First-principles data

- WTiSi4 (Cmme): DFT-r2SCAN density of states within about 0.4 eV of the Fermi level 0.309 states/eV per atom
- Pt3NiSi4 (Pmc2_1): DFT-PBEsol density of states within about 0.4 eV of the Fermi level 0.278 states/eV per atom
- W2Mo2BP (P2_1), +1% uniaxial strain along [100]: optB86b-vdW density of states within about 0.4 eV of the Fermi level 0.556 states/eV per atom
- Re2SeMoO12 (P4mm), on the lattice of Re2WMoO12: PBE+U (remark: doubtful) density of states within about 0.4 eV of the Fermi level 0.116 states/eV per atom
- RuCu2Al6 (Fmmm): DFT-PBE (remark: doubtful) density of states within about 0.4 eV of the Fermi level 0.450 states/eV per atom
- WMoNi3Al7 (P312), on the lattice of WMoPt3Al7: DFT-PBE density of states within about 0.4 eV of the Fermi level 0.695 states/eV per atom
- NaSn2 (Fd-3m): DFT-PBE (remark: doubtful) density of states within about 0.4 eV of the Fermi level 0.578 states/eV per atom
- Hf2TiNiSi8 (Pm), +4.5% biaxial strain in the (001) plane: DFT-PBE density of states within about 0.4 eV of the Fermi level 0.332 states/eV per atom
- Ti2NbCo4Al5 (Pm): DFT-PBEsol density of states within about 0.4 eV of the Fermi level 0.791 states/eV per atom
- WReS3Se (Cm): PBE+D3(BJ) density of states within about 0.4 eV of the Fermi level 0.395 states/eV per atom
- Hf4AuCuAl6 (C2/m), -0.5% biaxial strain in the (001) plane: DFT-PBEsol density of states within about 0.4 eV of the Fermi level 0.647 states/eV per atom, energy relative to the unstrained cell 0.828 meV/atom, mean in-plane stress, positive in tension -1.514 GPa
- Al4Hf3C6 (R-3m): DFT-PBEsol density of states within about 0.4 eV of the Fermi level 0.142 states/eV per atom
- LaCoAl4 (Pmma): DFT-r2SCAN density of states within about 0.4 eV of the Fermi level 0.251 states/eV per atom
- Li3Ni3TeO8 (R-3m), -0.8% biaxial strain in the (0001) plane: DFT-PBEsol density of states within about 0.4 eV of the Fermi level 0.237 states/eV per atom, spin polarisation near the Fermi level 75.41 %, largest spin moment on one atom 1.266 μB, energy relative to the unstrained cell 1.463 meV/atom, mean in-plane stress, positive in tension -2.577 GPa
- HfTi6C7 (R-3m), at 4 GPa: DFT-PBE density of states within about 0.4 eV of the Fermi level 0.162 states/eV per atom
- In3Cu5O4 (C2/m): DFT-PBEsol density of states within about 0.4 eV of the Fermi level 0.244 states/eV per atom
- HfMn6Sn6 (P6/mmm), -0.75% biaxial strain in the (0001) plane: DFT-PBE density of states within about 0.4 eV of the Fermi level 0.540 states/eV per atom, spin polarisation near the Fermi level -4.25 %, largest spin moment on one atom 2.335 μB, energy relative to the unstrained cell 1.840 meV/atom, mean in-plane stress, positive in tension -2.175 GPa; vs lab value: unstrained HfMn6Sn6 (P6/mmm): ordered moment 2.18 μB (for Mn, at 2 K, by neutron diffraction)
- orthorhombic TiNiSi, -1% biaxial strain in the (010) plane: DFT-PBEsol density of states within about 0.4 eV of the Fermi level 0.539 states/eV per atom, energy relative to the unstrained cell 2.664 meV/atom, mean in-plane stress, positive in tension -3.198 GPa
- WHf2SiO8 (Pm): WC (remark: doubtful: a missing or small moment may come from starting with too little spin, or none) density of states within about 0.4 eV of the Fermi level 0.211 states/eV per atom
- Zr4Ti3N7 (C2/m), +1% biaxial strain in the (001) plane: DFT-PBEsol density of states within about 0.4 eV of the Fermi level 0.377 states/eV per atom, energy relative to the unstrained cell 3.363 meV/atom, mean in-plane stress, positive in tension 5.005 GPa
- Fe3Ga3N4Cl4 (Imm2): DFT-PBEsol density of states within about 0.4 eV of the Fermi level 0.482 states/eV per atom, spin polarisation near the Fermi level -20.76 %, largest spin moment on one atom 3.340 μB
- Sn2SiGeSe8 (P-1), at 2 GPa: revPBE density of states within about 0.4 eV of the Fermi level 0.257 states/eV per atom
- FeNi4S8 (R-3m): DFT (LDA) density of states within about 0.4 eV of the Fermi level 0.695 states/eV per atom, spin polarisation near the Fermi level -25.68 %, largest spin moment on one atom 2.527 μB
- Fe6SnGe2Si3 (P3m1), +2.4% uniaxial strain along [0001]: DFT-PBEsol density of states within about 0.4 eV of the Fermi level 0.851 states/eV per atom, spin polarisation near the Fermi level -57.62 %, largest spin moment on one atom 1.250 μB, uniaxial stress, positive in tension 4.891 GPa